* zinc-blende NbN (space group F-43m), (110) surface, 13.5 Å film: r2SCAN work function 3.98 eV; vs experiment: NbN (phase not stated): work function 3.92 eV
* FeB-type TiSi (space group Pnma), (100) surface, 9.8 Å slab: PBE work function 2.98 eV
* MoW2 (space group I4/mmm), (001) surface, 18.9 Å slab: BLYP work function 3.23 eV
* FePd (space group R-3m), (11-20) surface, 6.7 Å film: PBEsol work function 4.52 eV
* Pt2Mo-type Ni2V (space group Immm), (001) surface, 7.5 Å slab: PBEsol work function 5.00 eV
* FeCo, film, in (010) orientation,, t_film ≈ 8 Å, surface ∥ parent {110}_cubic, outermost Fe → Al: PBE work function 4.51 eV
* Fe (space group Fm-3m), (001) surface, 6.8 Å slab: PBE work function 4.83 eV; vs experiment: Fe (Im-3m): work function 4.67 eV ((001) face)
* YN, (001) film, about 12 Å thick, with La for the outermost Y: PBE work function 1.83 eV
* TiGeSi (space group Fdd2), (110) surface, 4.2 Å film: PBEsol work function 4.53 eV
* MnP-type NiSi (space group Pnma), (001) surface, 5.5 Å slab: PBEsol work function 4.34 eV; vs experiment: NiSi (Pnma): work function 4.82 eV
* CdO (space group Fm-3m), (110) surface, 11.8 Å slab: r2SCAN work function 4.96 eV
* InAg (space group P3m1), (11-20) surface, 6.5 Å slab: PBE work function 4.09 eV
* Co3Si (space group P63/mmc), (0001) surface, 3.9 Å slab: PBEsol work function 5.02 eV
* AuLa (space group Cmcm), (010) surface, 11.4 Å slab: PBEsol work function 2.80 eV
* NiLaSi (space group I41md), (100) surface, 8.4 Å slab: PBE work function 3.24 eV
* MoTi (space group Cmmm), (010) surface, 7.0 Å slab: r2SCAN work function 4.75 eV
* 1T-TiSe2, nanosheet, 2-layer-thick film: r2SCAN+D3(BJ) (remark: doubtful) work function 5.45 eV
* Ta2PdSe6 (space group C2/m), sheet, 2 layers: PBE+D3(BJ) work function 5.11 eV
* Ta2WN3, (10-10) film, about 9 Å thick (on the ordered crystal's own axes): PBEsol work function 4.67 eV
* SnTaS3Se (space group Pm), nanosheet, 2-layer-thick film: PBE work function 5.42 eV
* Cu2LaSi2 (space group I4/mmm), (100) surface, 4.2 Å slab: PBE work function 3.71 eV
* Rh3W (space group P63/mmc), (0001) surface, 6.5 Å slab: PBE work function 4.97 eV
* MoVN2 (space group P-3m1), (10-10) surface, 4.9 Å slab: r2SCAN work function 4.56 eV
* Si3C (space group R3m), (11-20) surface, 5.1 Å slab: PBEsol work function 4.99 eV